Within DFT-PBEsol, calcite-type VBO3 (R-3c) ((0001)-plane biaxial strain: -1%) is found to have a cell volume per atom of 8.7 Å³/atom. Experimentally, unstrained VBO3 (R-3c) has a volume of 8.64 Å³/atom (diffraction). hexagonal diamond Sn (P6_3/mmc) was studied in rev-vdW-DF2, where its cell volume per atom equals 36.0 Å³/atom. Measurements on Sn (I41/amd) find a volume of 27.05 Å³/atom (diffraction). Within TPSS, KMgYN2 (P-4m2) (at 4 gigapascals) is found to have a cell volume per atom of 20.1 Å³/atom. Within PET-MAD-S 1.6 (machine-learned potential), Cs2HgBiF6 (Fm-3m) is found to have a cell volume per atom of 22.4 Å³/atom.